First-principles data

## GaAlN2 (space group P4/mmm), -3% uniaxial strain along [100]
PET-MAD-S 1.6+D3(BJ) (machine-learned potential) results
mean lattice thermal conductivity at 300 K: 26.70 W/(m K)
lattice thermal conductivity across the c axis at 300 K: 28.64 W/(m K)
lattice thermal conductivity along the c axis at 300 K: 22.80 W/(m K)
mean lattice thermal conductivity at 300 K with a single isotope of each element: 26.97 W/(m K)

## tungstenite (tungsten disulphide) (space group P63/mmc), -1.5% uniaxial strain parallel to [1-100]
PET-OMAD-S+D3(BJ) (machine-learned potential) results
mean lattice thermal conductivity at 300 K: 130.6 W/(m K)
lattice thermal conductivity across the c axis at 300 K: 192.3 W/(m K)
lattice thermal conductivity along the c axis at 300 K: 7.241 W/(m K)
mean lattice thermal conductivity at 300 K with a single isotope of each element: 173.0 W/(m K)
experiment: unstrained WS2 (P63/mmc): thermal conductivity = 53 W/(m K) (bilayer), thermal conductivity = 124 W/(m K) (in the basal plane, 295 K), thermal conductivity = 2.9 W/(m K) (along c, 295 K, frequency-domain thermoreflectance)

## CuInSSe (space group I212121)
PET-MAD-S 1.6 (machine-learned potential) results
mean lattice thermal conductivity at 300 K: 5.220 W/(m K)
mean lattice thermal conductivity at 300 K with a single isotope of each element: 5.248 W/(m K)

## Ca2 Se1 Te1 (space group P4/mmm)
PET-OMat-S (machine-learned potential) results
mean lattice thermal conductivity at 300 K: 5.079 W/(m K)
lattice thermal conductivity across the c axis at 300 K: 5.381 W/(m K)
lattice thermal conductivity along the c axis at 300 K: 4.475 W/(m K)
mean lattice thermal conductivity at 300 K with a single isotope of each element: 5.221 W/(m K)

## In4 N3 P1 (space group P-43m)
PET-OMat-S (machine-learned potential) results
mean lattice thermal conductivity at 300 K: 29.44 W/(m K)
mean lattice thermal conductivity at 300 K with a single isotope of each element: 29.55 W/(m K)

## Ag2 Mg1 Se4 Si1 (space group I-4)
DFT (PBEsol) results
remark: doubtful: two programs disagree under PBEsol
mean lattice thermal conductivity at 300 K: 0.592 W/(m K)
lattice thermal conductivity along the c axis at 300 K: 0.577 W/(m K)
mean lattice thermal conductivity at 300 K with a single isotope of each element: 0.595 W/(m K)

## Al1 As3 Ga2 (space group I-4m2)
PET-OMat-S+D3(BJ) (machine-learned potential) results
mean lattice thermal conductivity at 300 K: 29.92 W/(m K)
lattice thermal conductivity across the c axis at 300 K: 32.35 W/(m K)
lattice thermal conductivity along the c axis at 300 K: 25.05 W/(m K)
mean lattice thermal conductivity at 300 K with a single isotope of each element: 30.35 W/(m K)

## strontium sulfate (SrSO4) (space group I41/amd)
PET-OMat-S (machine-learned potential) results
mean lattice thermal conductivity at 300 K: 4.596 W/(m K)
lattice thermal conductivity across the c axis at 300 K: 3.122 W/(m K)
lattice thermal conductivity along the c axis at 300 K: 7.543 W/(m K)
mean lattice thermal conductivity at 300 K with a single isotope of each element: 4.711 W/(m K)
experiment: SrSO4 (celestite, Pnma): thermal conductivity = 1.88 W/(m K) (single crystal, 273 K, crystal orientation unknown)

## Cd1 Mg2 Se3 (space group Cmc21)
r2SCAN meta-GGA results
mean lattice thermal conductivity at 300 K: 6.045 W/(m K)
mean lattice thermal conductivity at 300 K with a single isotope of each element: 6.246 W/(m K)

## RbNaS (space group P4/nmm), +1% uniaxial strain along [001]
PET-MAD-S 1.6 (machine-learned potential) results
mean lattice thermal conductivity at 300 K: 1.848 W/(m K)
lattice thermal conductivity across the c axis at 300 K: 2.097 W/(m K)
lattice thermal conductivity along the c axis at 300 K: 1.351 W/(m K)
mean lattice thermal conductivity at 300 K with a single isotope of each element: 1.853 W/(m K)

## SiTe2 (space group I-42d)
DFT (PBEsol) results
remark: doubtful: two programs disagree under PBEsol
mean lattice thermal conductivity at 300 K: 1.434 W/(m K)
lattice thermal conductivity across the c axis at 300 K: 1.285 W/(m K)
lattice thermal conductivity along the c axis at 300 K: 1.731 W/(m K)
mean lattice thermal conductivity at 300 K with a single isotope of each element: 1.463 W/(m K)

## HfO2 (space group Pca21), -2% biaxial strain in the (100) plane
PET-OMAD-S (machine-learned potential) results
mean lattice thermal conductivity at 300 K: 11.93 W/(m K)
mean lattice thermal conductivity at 300 K with a single isotope of each element: 11.97 W/(m K)
experiment: unstrained HfO2 (phase not stated): thermal conductivity = 1.67 W/(m K) (311 K)

## zinc-blende BeS (space group F-43m)
PET-OMat-S (machine-learned potential) results
mean lattice thermal conductivity at 300 K: 163.8 W/(m K)
mean lattice thermal conductivity at 300 K with a single isotope of each element: 176.6 W/(m K)

## zinc-blende magnesium telluride, +2.4% uniaxial strain parallel to [001]
PET-OMat-S (machine-learned potential) results
mean lattice thermal conductivity at 300 K: 15.46 W/(m K)
lattice thermal conductivity across the c axis at 300 K: 15.08 W/(m K)
lattice thermal conductivity along the c axis at 300 K: 16.22 W/(m K)
mean lattice thermal conductivity at 300 K with a single isotope of each element: 16.05 W/(m K)

## wurtzite ZnO (space group P63mc), -0.75% biaxial strain in the (10-10) plane
PET-MAD-S 1.6 (machine-learned potential) results
mean lattice thermal conductivity at 300 K: 52.89 W/(m K)
lattice thermal conductivity across the c axis at 300 K: 49.17 W/(m K)
lattice thermal conductivity along the c axis at 300 K: 60.33 W/(m K)
mean lattice thermal conductivity at 300 K with a single isotope of each element: 59.46 W/(m K)
experiment: unstrained ZnO (P63mc): thermal conductivity = 54 W/(m K) (300 K, handbook value), thermal conductivity = 54 W/(m K) (single crystal, along c, 300 K); unstrained ZnO (wurtzite, P63mc): thermal conductivity = 60 W/(m K) (in the basal plane)

## rock-salt magnesium selenide, -0.75% uniaxial strain parallel to [111]
DFT (PBEsol) results
mean lattice thermal conductivity at 300 K: 11.68 W/(m K)
lattice thermal conductivity across the c axis at 300 K: 11.53 W/(m K)
lattice thermal conductivity along the c axis at 300 K: 11.97 W/(m K)
mean lattice thermal conductivity at 300 K with a single isotope of each element: 12.04 W/(m K)